Calculated properties

formula  space group  case  measured  theory  remark  result
ZnTe  P63mc  +1% uniaxial strain along [0001], other dimensions held  unstrained ZnTe (zincblende, F-43m): band gap 2.3 eV  r²SCANh  -  calculated lowest direct bandgap 2.445 eV
NiBr2  R-3m  +2.4% biaxial strain in the (0001) plane  -  vdW-DF-C09  doubtful: differences from other cells or methods may come from unequal k-meshes, smearings or other settings; without LO-TO splitting  highest Γ-point phonon frequency 196 cm^-1
Mg4Hg2SeSTe4  C2  -  -  GGA-PBEsol  -  calculated lowest direct bandgap 0.930 eV
Sc2InAlO6  R3  +2% biaxial strain in the (0001) plane  -  HSE  -  calculated bandgap 5.22 eV
CdMnSeTe  Cm  -  -  GGA-PBEsol  -  total magnetic moment per atom 1.25 Bohr magnetons per atom
monoclinic ordered GaP0.5As0.5  Cm  -3% biaxial strain in the (100) plane, other dimensions held  unstrained GaP0.5As0.5 (alloy, F-43m): band gap 2.0 eV (300 K)  GLLB-SC  -  calculated bandgap 1.71 eV
Pb2ZrTiO6  P4mm  -2.4% biaxial strain in the (100) plane  -  GGA-PBE  doubtful  conduction-band effective mass 0.88 mₑ
MnO  R-3m  -2% uniaxial strain along [11-20]  unstrained MnO (NaCl type, rhombohedrally distorted, R-3m): ordered moment 4.7 μB (for Mn)  GGA-PBEsol  -  harmonic mean of the directional hole effective masses 0.706 mₑ; maximum local spin moment 4.261 μ_B; total energy per atom referenced to zero strain 2.357 meV/atom; σ (uniaxial, tension positive) -3.537 GPa
tetragonal scheelite bismuth vanadium tetraoxide  I4_1/a  -0.75% uniaxial strain along [110]  unstrained BiVO4 (pucherite, Pbcn): density 6.69 g/cm³; unstrained BiVO4 (tetragonal scheelite type, I41/a): a = 5.147, c = 11.722 Å  GGA-PBEsol  -  unit cell dimension c 11.60 Å; calculated density 7.134 g/cm^3; avg. NN distance rNN 1.840 Å; shortest bond length from Bi to its first coordination sphere 2.408 Å; longest center-to-vertex distance in the Bi coordination polyhedron 2.462 Å; average transverse strain 0.261 %
orthorhombic Ti2TaAl3  Pmmm  -  -  SevenNet-0 (machine-learned potential)  -  mean atomic volume 16.4 Å^3/atom
NaF2  -  sheet  -  GGA-PBEsol  doubtful  mean density of states in a window of roughly ±0.4 eV centred on EF 0.206 states/eV per atom
rhombohedral ordered In1.5Al0.5O3  R3  -  -  GGA-PBE  doubtful: it includes the strain energy of another functional's geometry  ΔHf -1.79 eV atom⁻¹
CdBr2 (cadmium dibromide)  -  2D sheet  -  LDA  doubtful  harmonic mean of the directional hole effective masses 0.868 mₑ
monoclinic Y2TaNbO8  P2  -3% uniaxial strain along [010]  -  GGA-PBE  -  mean atomic volume 12.3 Å^3/atom
hexagonal B2NP  P-6m2  -  -  GFN1-xTB (tight binding)  doubtful: it relaxed to a cell whose proportions differ from the given one's by over 8%  bulk modulus 108 GPa
orthorhombic PbSnO2  Pma2  -  -  HSE06@PBE  -  calculated bandgap 2.27 eV
SnGeS2Se2  -  2D sheet, +2% uniaxial strain along a shortest lattice vector, other dimensions held  -  MS2  -  CBM depth below vacuum 5.64 eV
rhombohedral AgNiAl2  R3m  -  -  GGA-PBE  -  basal-plane resistivity scaling figure of merit (ρ0λ) 8.915 10⁻¹⁶ Ω m²; ρ × λ parallel to the c axis 10.95 10⁻¹⁶ Ω m²
SnSi4C5  P3m1  +1% uniaxial strain along [1-100]  -  GGA-PBEsol  -  mean atomic volume 11.5 Å^3/atom
orthorhombic Ni3AgMg4  Cmmm  -  -  GGA-PBEsol  -  calculated density 5.402 g/cm^3; avg. NN distance rNN 2.654 Å; unit cell dimension a 6.590 Å; lattice constant b 12.12 Å; unit cell dimension c 2.935 Å; mean bond length between the Mg site and its 12 nearest neighbours 2.770 Å
hexagonal WMoS2Te2  P-6m2  -  -  PBE+D3(BJ)  -  mean atomic volume 20.5 Å^3/atom
Ni2TeCS2  P21  +1% biaxial strain in the (001) plane  -  GGA-PBE  -  mean density of states in a window of roughly ±0.4 eV centred on EF 0.557 states/eV per atom; total energy per atom referenced to zero strain 1.299 meV/atom; average in-plane normal stress (+ tensile, − compressive) 1.394 GPa
cinnabar mercury(II) telluride  -  -  HgTe (F-43m): Poisson's ratio 0.35 (290 K, Hill average from single-crystal stiffnesses), longitudinal speed of sound 2.76 km/s (298 K); HgTe (cubic, F-43m): Debye temperature 143 K  LDA+SOC  -  c44 22.08 GPa; Hill-averaged Poisson ratio 0.297; longitudinal wave speed cL in a polycrystal 2.536 km s⁻¹; aggregate shear-wave velocity VS 1.362 km s⁻¹; Debye temperature (elastic) 148.4 K
rock-salt SnP  Fm-3m  -  -  GGA-PBEsol  -  mean density of states in a window of roughly ±0.2 eV centred on EF 0.316 states/eV per atom; average Fermi velocity 14.05 10⁵ m/s